Calculated properties

Task: estimate the HSE06 result for rhombohedral InAl3AsSb3 in No. 160 (on the lattice of GaAl3AsSb3) (remark: without LO-TO splitting).
Answer: ω_max(Γ) 375 cm⁻¹

Q: What does rVV10 give for Y4Se3SCl4 in Fmm2 (+0.75% shear strain between [100] and [001]) (remark: without LO-TO splitting)?
A: The ω_max(Γ) is 271 cm⁻¹.

Q: What does PET-OMat-S (machine-learned potential) give for fluorite-type lutetium dihydride in No. 225 (+4.5% shear strain between [001] and [110]) (remark: without LO-TO splitting)?
A: The ω_max(Γ) is 1206 cm⁻¹.
When unstrained LuH2 (Fm-3m) is measured, the highest zone-centre phonon is 1200 cm⁻¹ (powder, Raman spectroscopy).

Q: What does MACE-MPA-0 (machine-learned potential) give for CaF2-type nickel disilicide (+1% biaxial strain in the (001) plane) (remark: without LO-TO splitting)?
A: The ω_max(Γ) is 277 cm⁻¹.

Task: estimate the r²SCAN result for M'-lutetium orthotantalate (-2.4% biaxial strain in the (100) plane) (remark: without LO-TO splitting).
Answer: ω_max(Γ) 825 cm⁻¹

Task: estimate the r²SCAN result for cubic TaNi5 in No. 216 (remark: without LO-TO splitting).
Answer: ω_max(Γ) 461 cm⁻¹

Task: estimate the PET-MAD-S 1.6 (machine-learned potential) result for LaRu2SiAs in I4mm (+1% biaxial strain in the (001) plane) (remark: without LO-TO splitting).
Answer: ω_max(Γ) 318 cm⁻¹

Task: estimate the GGA-PBEsol result for tetragonal Ir4CuAl3 in No. 123 (remark: without LO-TO splitting).
Answer: ω_max(Γ) 428 cm⁻¹

Q: What does r²SCAN give for orthorhombic RbKAlF5 in No. 47 (+3% shear strain between [010] and [100]) (remark: without LO-TO splitting)?
A: The ω_max(Γ) is 636 cm⁻¹.

Q: What does SevenNet-0 (machine-learned potential) give for Ge2BiSbSe5 in Cm (+1% uniaxial strain along [100]) (remark: without LO-TO splitting)?
A: The ω_max(Γ) is 177 cm⁻¹.

Task: estimate the HSE06 result for orthorhombic BeZn2Te3 in No. 44 (remark: without LO-TO splitting).
Answer: ω_max(Γ) 450 cm⁻¹

Q: What does MEAM (force field) give for tetragonal Ti3Pd5 in No. 123 (remark: without LO-TO splitting)?
A: The ω_max(Γ) is 264 cm⁻¹.

Q: What does r²SCAN give for tetragonal PbSn4SeTe4 in No. 107 (remark: without LO-TO splitting)?
A: The ω_max(Γ) is 148 cm⁻¹.

Task: estimate the PET-MAD-S 1.6 (machine-learned potential) result for CdIn4As4Se in R3m (remark: without LO-TO splitting).
Answer: ω_max(Γ) 224 cm⁻¹

Q: What does r²SCAN give for tetragonal YAgTe2 in No. 113 (remark: without LO-TO splitting)?
A: The ω_max(Γ) is 157 cm⁻¹.

Q: What does r2SCAN+D3(BJ) give for rhombohedral AlGaSnI6 in No. 146 (remark: without LO-TO splitting)?
A: The ω_max(Γ) is 375 cm⁻¹.

Task: estimate the HISS result for GaAl3P3Sb in Cm (-2% uniaxial strain along [010]) (remark: without LO-TO splitting).
Answer: ω_max(Γ) 441 cm⁻¹

Q: What does PET-OMat-S (machine-learned potential) give for trigonal PtSi4C4Sn in No. 156 (+1.5% biaxial strain in the (11-20) plane) (remark: without LO-TO splitting)?
A: The ω_max(Γ) is 844 cm⁻¹.

Task: estimate the LDA result for hexagonal beryllium arsenide in No. 194 (remark: without LO-TO splitting).
Answer: ω_max(Γ) 661 cm⁻¹

Task: estimate the GGA-PBEsol result for ZnTiO3 in P-1 (+2% biaxial strain in the (001) plane) (remark: without LO-TO splitting).
Answer: ω_max(Γ) 840 cm⁻¹

Q: What does HSE06 give for Ca2Cd2ZnTe5 in R3m (remark: without LO-TO splitting)?
A: The ω_max(Γ) is 230 cm⁻¹.

Task: estimate the r²SCAN result for tetragonal La2EuCaMg2 in No. 139 (remark: without LO-TO splitting).
Answer: ω_max(Γ) 200 cm⁻¹

Task: estimate the MEAM (force field) result for CoPt3 in Pm-3m (-1.5% biaxial strain in the (001) plane) (remark: without LO-TO splitting).
Answer: ω_max(Γ) 216 cm⁻¹

Task: estimate the r²SCAN result for cassiterite (tin(IV) oxide) (remark: without LO-TO splitting).
Answer: ω_max(Γ) 764 cm⁻¹
Experimentally, it has a highest zone-centre phonon of 781 cm⁻¹ (Raman).